In the lab, HgS (F-43m) shows a volume of 25.05 Å³/atom (diffraction). With MACE-MPA-0 (machine-learned potential), we obtain for HgS in P63/mmc a volume of 22.0 Å³/atom.
With DFT-PBEsol, we obtain for Zr3Si3N8 in R3 a volume of 11.7 Å³/atom.
Calculations on MoRe in Cmmm (pressure: 16 GPa) with PET-OMat-S (machine-learned potential) yield a volume of 14.7 Å³/atom.
With AM05, we obtain for Na2TlIn in F-43m a volume of 25.4 Å³/atom.
Calculations on CoN in F-43m (-2.4% uniaxial strain along [111]) with DFT (LDA) yield a volume of 9.0 Å³/atom.
With PET-MAD-S 1.6 (machine-learned potential), we obtain for LuNi2Si2 in I4/mmm (-3% isotropic strain within the (001) plane) a volume of 13.8 Å³/atom.
With PET-MAD-S 1.6 (machine-learned potential), we obtain for AgHgIn6 in P-6m2 (-0.5% isotropic strain within the (0001) plane) (remark: doubtful: it relaxed to a cell whose proportions differ from the given one's by over 8%) a volume of 24.4 Å³/atom.
With DFT-PBEsol, we obtain for In2CoNiBi2 in R3m a volume of 21.0 Å³/atom.
When BPO4 (I-4) is measured, the volume is 10.38 Å³/atom (diffraction). With DFT-r2SCAN, we obtain for cristobalite-type BPO4 in I-4 a volume of 10.5 Å³/atom.
Calculations on Mg3Zn2O5 in R-3m (pressure: 2 GPa) with r²SCAN+rVV10 yield a volume of 9.3 Å³/atom.
With DFT-PBEsol, we obtain for AuMnP in P-62m a volume of 15.1 Å³/atom.
Experiment gives unstrained SnSe (Fm-3m) a volume of 27.27 Å³/atom (diffraction). With DFT-PBE, we obtain for rock-salt SnSe in Fm-3m (-2% biaxial strain in the (001) plane) a volume of 26.7 Å³/atom.